BaIn2O4 (P21/c): calculated and measured properties

Volume: measured: 14.68 Å³/atom (diffraction) | calculated: vdW-DF2 16.2 Å³/atom; PBE 15.33 Å³/atom; r²SCAN 14.8 Å³/atom; HSE06+D3 14.34 Å³/atom; rev-vdW-DF2 14.97 Å³/atom; revPBE 15.71 Å³/atom; revTPSS 14.88 Å³/atom; PBE0 14.74 Å³/atom; HSE06 14.75 Å³/atom; r2SCAN+D3 14.66 Å³/atom; vdW-DF-cx 14.75 Å³/atom; PBEsol 14.68 Å³/atom; vdW-DF3-opt2 14.9 Å³/atom; LDA 14.22 Å³/atom
Band gap: measured: 2.8 eV (monoclinic, powder, diffuse reflectance) | calculated: B3LYP, on the r2SCAN structure 3.03 eV; evGW0, on the r2SCAN structure 3.26 eV; PBEsol 1.36 eV; GLLB-SC, on the r2SCAN structure 3.01 eV; rev-vdW-DF2 1.30 eV; PBE 1.27 eV; r²SCAN 1.86 eV; r2SCAN+rVV10 1.85 eV; PBE0 3.50 eV; LDA 1.46 eV; HSE06 2.74 eV; RPBE 1.24 eV; vdW-DF-cx 1.36 eV; LAK, on the r2SCAN structure 2.10 eV